DFT results

Within PW91, TaCoNiSi₂ in I4̄m2, tetragonal (lattice parameters set to HfCoNiSi₂ values) is found to have a near-Fermi-level density of states (DOS, window half-width ≈ 0.2 eV) of 0.628 states/eV per atom, a spin polarization near E_F of -7.63 % and a highest spin magnetic moment among all atomic sites of 0.453 Bohr magnetons.
YSc₂N₃ in I4/mmm, tetragonal (ε_biax = -1.5% in the (110) plane) was studied in DFT-PBEsol, where its cell volume per atom equals 12.0 Å³ per atom.
Within WC, RuFe₂Pd in P4/mmm, tetragonal (ε_biax = +1.5% in the (100) plane) (remark: not the ground state) is found to have a magnetic moment of 1.68 μB/atom.
NaLaTi2O6 in Fm-3m was studied in DFT-r2SCAN, where its calculated band-gap energy equals 2.24 eV.
PdNi in P4/nmm, tetragonal was studied in PET-OMat-S (machine-learned potential), where its wavenumber of the lowest-lying optical phonon at the Brillouin zone centre (negative if imaginary) equals 113.8 cm⁻¹.
Within DFT-HSE06, rock-salt SrO is found to have a calculated smallest direct gap of 4.888 eV. In experiments on it, the smallest direct gap is 5.79 eV (NaCl type, single crystal, 2 K, direct gap at X point).
Within PBE+D3(BJ), 15R-SiC is found to have a cell volume per atom of 10.3 Å³ per atom. When SiC (P3m1) is measured, the volume is 10.34 Å³/atom (diffraction).
ZrCl4 in P2/c (+3.6% shear strain between [001] and [010]) was studied in PBE+D3(BJ), where its strain-induced change in total energy equals 1.129 meV atom⁻¹ and its shear stress equals 0.381 GPa.
Within DFT-PBE, Ru₃MnO₈ in C2/m, monoclinic (+3% biaxial strain in (001), no Poisson relaxation) is found to have a calculated band-gap energy of 0.00 eV.
Hf₂ZrTiN₄ in Cm, monoclinic (ε_biax = +1.5% in the (001) plane) was studied in DFT-PBE, where its near-Fermi-level density of states (DOS, window half-width ≈ 0.2 eV) equals 0.363 states/eV per atom.
Within PET-OMAD-S (machine-learned potential), TaSiAs in P4/nmm, tetragonal is found to have a cell volume per atom of 15.8 Å³ per atom. As measured, it has a volume of 16.03 Å³/atom (diffraction).
Within GFN1-xTB (tight binding), GaAlPAs in P3m1, trigonal (ε_biax = +0.5% in the (0001) plane) is found to have a cell volume per atom of 22.6 Å³ per atom.
Within PBE+D3(BJ), W3MoS8 in Imm2 (+2.25% shear strain between [100] and [010]) (remark: doubtful) is found to have a m_e* of 0.55 m_0.
Within rSCAN, MgSiN2 in R3m (+3% biaxial strain in the (0001) plane, other dimensions held) is found to have a m_e* of 0.26 m_0.
MgCo₂O₄ in Pmmn, orthorhombic (ε_biax = -3.6% in the (100) plane) was studied in DFT-PBE, where its m_h* (harmonic average over directions) equals 3.095 m_0, its strain-induced change in total energy equals 28.45 meV atom⁻¹ and its mean in-plane stress (negative in compression) equals -13.53 GPa.
NiCuAl in F-43m (on the lattice of PtCuAl) was studied in DFT-PBEsol, where its mean NN distance equals 2.464 Å and its mean bond length between the Ni site and its 4 nearest neighbours equals 2.464 Å.